First-principles data

cubic antiperovskite Ba3SbN (211) surface (Pm-3m, no. 221) by PBE → surface energy 0.41 J/m²
BeSiAs2 (Pmc21, no. 26), gap: HSE06, wavelength: 589, thickness: 500 by r2SCAN with independent particles and HSE06's gap → spread of the onset of absorption between polarisations 0.65 eV, absorption coefficient at 589 nm 1.44 per μm, limiting solar efficiency of a film 500 nm thick 16.4 %, electronic permittivity by independent particles 9.31
AlN: AlN with 1 C and 2 O added, and 2 N removed, structure 8cc76c by our DFT code (PBEsol) → energy from the start 0.33 eV
Y2Be2SiO7 (P21) by LDA → calculated least direct gap 4.52 eV
intermetallic LiRaPt2Al2 (0001) surface (P63/mmc, no. 194) by r2SCAN+rVV10 → surface energy 0.88 J/m²
Nb2WO12Se2 (001) surface (C2, no. 5) by HSE06, with the vacuum from r2SCAN+rVV10 → ionisation energy by HSE06 7.49 eV, electron affinity by HSE06 at the most stable face 2.80 eV
inverse perovskite PbBa3O (110) surface by r2SCAN+rVV10 → work function 1.84 eV
Cu2Tl2SiS4 (001) surface (Ibam, no. 72) by HSE06, with the vacuum from r2SCAN+rVV10 → ionisation energy by HSE06 4.23 eV, electron affinity by HSE06 at the most stable face 2.44 eV
WSe2, doped with 10^20.7 cm⁻³ Nb, grown at 1100 °C with anion share 0.65 and 10^−4 bar of hydrogen, annealed at 675 °C by our DFT code (r2SCAN) → log10 of the holes per cm³ 20.70, acceptor level 0.0823 eV, log10 of the solubility per cm³ 21.08, supersaturation -0.265 eV
B2 TiRu (Pm-3m) by r2SCAN+rVV10 → energy of formation -0.84 eV per atom [observed: formation enthalpy = -154 kJ/mol (by calorimetry)]
K3BrCl2 (I4/mmm, no. 139) by r2SCAN+rVV10 → volume 31.9 Å³ per atom
iron cobalt arsenide FeCoAs (P-62m, no. 189) by r2SCAN → energy of formation -0.03 eV per atom
actinium ruthenium germanide AcRuGe2 (Cmcm, no. 63), (010)-oriented surface by the study of adsorption in BEEF-vdW (on RPBE's structures) → spread of the adsorption energy of CO over BEEF-vdW's ensemble 0.16 eV
potassium lithium niobium oxide KLi5Nb6O12 (P-6m2, no. 187) by r2SCAN → net moment 0.00 μB per atom
intermetallic LiPtGa2 (111) surface (Fm-3m, no. 225) by PBE → work function 3.44 eV
Na–O in 400 nm of Ga18In18N36, doped to 3e16 cm⁻³ by VASP (PBE+U) → level above the valence edge 0.9177 eV, log10 of the SRH lifetime -8.99 s, open-circuit voltage 1.11 V, log10 of the dark current -11.0 A/cm²
Ru2FeSn (Fm-3m) by r2SCAN → net moment 1.09 μB per atom [observed: saturation moment per atom = 0.825 μB (Heusler, 77 K, in a field of 7 kOe)]
K4Na5Lu9O18 (P-3m1) by r2SCAN → static permittivity that screens a point charge 13.3
intermetallic SrAuPb (F-43m, no. 216) by r2SCAN → density 8.89 g/cm³, energy above competing phases 109 meV/atom, cohesive energy 3.28 eV/atom, states at Fermi level 0.92 per eV per atom
IrGeAs (Pmn21, no. 31) by r2SCAN → density 11.03 g/cm³, energy above competing phases 6 meV/atom, cohesive energy 5.03 eV/atom
Si: silicon with 1 Pt and 3 H added, in charge state +1, structure 5f8b08 by r2SCAN → energy from the start -0.41 eV
CsLiIr4Si4 (P4/mmm), (001) surface by PBE → work function 1.14 eV
TiNb6S8 (P2/m) by a learned potential, on a structure that the potential relaxed and DFT didn't → volume by a learned potential, on a structure that it relaxed and DFT didn't 16.01 Å³ per atom, formation energy by a learned potential, on a structure that it relaxed and DFT didn't -1.253 eV per atom, energy above rivals by a learned potential, on a structure that it relaxed and DFT didn't 20 meV per atom
Tb5Ni2In (I4/mcm) by BEEF-vdW → energy of formation -0.35 eV per atom
CsCl-type RhMg (Pm-3m, no. 221) by r2SCAN → density 7.17 g/cm³, energy above competing phases -62 meV/atom, cohesive energy 4.04 eV/atom, states at Fermi level 0.45 per eV per atom
intermetallic BaScPt2 (001) surface (P21/m, no. 11) by r2SCAN → surface energy 0.66 J/m²
intermetallic YRe4Al8 (I4/mmm, no. 139) by r2SCAN → energy of formation -0.41 eV per atom
Pt in Cu at 400 °C and −1.5 GPa by PBEsol (remark: positive pressure is hydrostatic tension) → solute-vacancy binding energy 0.0710 eV, exchange barrier 1.11 eV, solute's relaxation volume 4.61 Å³
potassium sodium bismuth bromide K2NaBiBr6 (P21/c, no. 14) by r2SCAN → density 3.87 g/cm³, cohesive energy 2.82 eV/atom
intermetallic Ra2Pd2CuTl (10-1) surface (Cm, no. 8) by r2SCAN → surface energy 0.35 J/m²
magnesium indium selenide (MgIn2Se4) (P21/m, no. 11) by HSE06+D3 → calculated band gap 1.91 eV
rhenium aluminum silicide ReAlSi (Cmcm, no. 63) by LDA → volume 13.2 Å³ per atom